First-principles data

Within r2SCAN meta-GGA, Sc2SiSe (Cmcm) is found to have an E_form of the lowest-energy stoichiometric antisite pair of 4.87 eV.

Within PBE0, rhombohedral CuMg8Al15O32 (R-3m, no. 166) is found to have a D_calc of 3.69 g/cm^3 and an energy relative to competing phases of 9 meV/atom.

tetradymite (Bi2Te2S) was studied in optB86b-vdW, where its ΔHf equals -0.3 eV per atom.

Within r2SCAN+rVV10, monoclinic Ag2TeO3 (P21/c, no. 14) is found to have a mean atomic volume of 15 A^3/atom. Experiment gives it a volume of 15.13 Å³/atom (diffraction).

orthorhombic Zr4Sn2CN (201) (Pmma, no. 51) was studied in r2SCAN meta-GGA, where its surface energy equals 1.7 J m⁻².

Within r2SCAN+rVV10, tetragonal La16Pd15SnSb32 (110) (I-42m, no. 121) is found to have a surface energy of 1.0 J m⁻².

The (11-3) surface of La2MnTiO6 (P21/c) was studied in r2SCAN meta-GGA, where its surface energy equals 1.1 J m⁻².

Within r2SCAN meta-GGA, the (100) surface of YZr3N4 (Pm-3m) is found to have an E_ads(H) from r2SCAN of -0.58 eV, an E_ads(N) from r2SCAN of -0.05 eV and an E_ads(H) − E_ads(N) (r2SCAN) of -0.54 eV.

Nb5Si2As (I4/mcm) was studied in r2SCAN+rVV10, where its compression modulus equals 205 GPa.

tetragonal Ti5Si4 (P41212, no. 92) (temperature: 1600) was studied in PET-MAD, by classical dynamics, where its average coefficient of linear thermal expansion between 300 K and 1600 K from MD simulations using a universal machine-learning potential equals 10.6 ×10⁻⁶ K⁻¹.

orthorhombic Mg3Pd3Zn2 (Immm, no. 71) was studied in r2SCAN+rVV10, where its D_calc equals 7.16 g/cm^3, its energy relative to competing phases equals 23 meV/atom, its cohesive energy (E_coh) equals 3.32 eV per atom and its DOS at EF equals 0.24 per eV per atom.

hexagonal MgNi3Rh3P4 (10-11) (P-6m2, no. 187) (NSP calculation) was studied in DFT (PBEsol), where its surface energy equals 1.4 J m⁻².

Within r2SCAN+rVV10, tetragonal Na2Nb5O9 (001) (P4/mmm, no. 123) (remark: perhaps lowered by a distortion) is found to have a surface energy of 1.2 J m⁻².

Within r2SCAN meta-GGA, tetragonal TlGaTe2 (I4/mcm, no. 140) (NSP calculation) is found to have a D_calc of 7.08 g/cm^3, a cohesive energy (E_coh) of 2.40 eV per atom and a DOS at EF of 0.087 per eV per atom.

RbCu2VS4 (Ama2) was studied in r2SCAN meta-GGA, where its compression modulus equals 25 GPa.

The (312) surface of Ag2ZnIn2S5 (Cm) was studied in r2SCAN meta-GGA, where its surface energy equals 0.5 J m⁻².

monoclinic Zr3Se3S (Cm, no. 8) was studied in r2SCAN+rVV10, where its compression modulus equals 87 GPa.

Within the study of a defect (r2SCAN, against HSE06's band edges), interstitial Cl in Cu2Al2Se3S (C2) is found to have a defect formation enthalpy at mid-gap EF under the growth conditions most favourable to the defect of 2.83 eV and an interstitial formation energy at mid-gap (elemental reference) of 1.32 eV.

Within DFT (PBEsol), Heusler Mn2VAl is found to have an area-weighted mean surface energy from the Wulff construction of 2.791 J m⁻², an equilibrium crystal shape (ECS) flatness of 1, an elongation of the equilibrium crystal shape of 1, an ECS sphericity of 0.95 and a formation energy E_f of 5 nm NPs of -0.018 eV per atom.

Within r2SCAN+rVV10, without spin-orbit coupling, at 300 K, cubic Cd3ZnSe4 (P-43m, no. 215) is found to have a conduction-band density of states effective mass of 0.10 mₑ and a hole DOS mass of 2.30 mₑ.

orthorhombic La2RuN3 (Immm, no. 71) was studied in r2SCAN meta-GGA, where its net magnetic moment μ equals 0.0 μ_B/atom.

Within HSE06 hybrid DFT, monoclinic MgBe2Te3 (Cc, no. 9) is found to have a bulk modulus calculated with the HSE06 hybrid functional of 51 GPa, a G_HSE06 of 28 GPa and a modulus of elasticity (HSE06) of 71 GPa.

Within the study of adsorption in HSE06+D4 (starting from r2SCAN's structures), the (0001) surface of CaCu5In (R-3m) is found to have a COOH adsorption energy (HSE06+D4) of -1.97 eV, a HSE06+D4 adsorption energy difference (COOH minus HCOO) of 1.02 eV and a HCOO adsorption energy (HSE06+D4) of -2.99 eV.

Within r2SCAN meta-GGA, Ti4In2C (I41/amd) is found to have a compression modulus of 129 GPa.

Within r2SCAN meta-GGA, the (100) surface of Pr3Si2 (P4/mbm) is found to have a surface energy of 1.0 J m⁻².

tetragonal SmPt3B (P4mm, no. 99) was studied in r2SCAN meta-GGA, where its compression modulus equals 191 GPa.

orthorhombic NaCu3O2 (Ibam, no. 72) was studied in r2SCANh, where its mean atomic volume equals 13 A^3/atom.

tetragonal FeSn2 (I4/mcm, no. 140) was studied in r2SCAN meta-GGA, where its mean atomic volume equals 19 A^3/atom. Experiment gives it a volume of 18.97 Å³/atom (diffraction).

Within DFT-LDA, TaGa3 (I4/mmm) is found to have a mean atomic volume of 15 A^3/atom. In the lab, TaGa3 (I4/mmm) shows a volume of 16.05 Å³/atom (diffraction).

A dilute Al dopant in cubic MgSi23 (Pm-3n, no. 223) was studied in r2SCAN meta-GGA, where its aluminum heat of solution equals 0.26 eV, its enthalpy of dissolution per Al atom at saturation equals 0.26 eV and its relaxation volume of the Al solute equals 7.8 Å^3.

The (010) surface of CuGeAsS (Pmn21) was studied in r2SCAN+rVV10, where its surface energy equals 0.6 J m⁻².

Within HSE06 hybrid DFT, orthorhombic NaV3O7 (Pmmn, no. 59) is found to have a calculated band gap of 1.6 eV.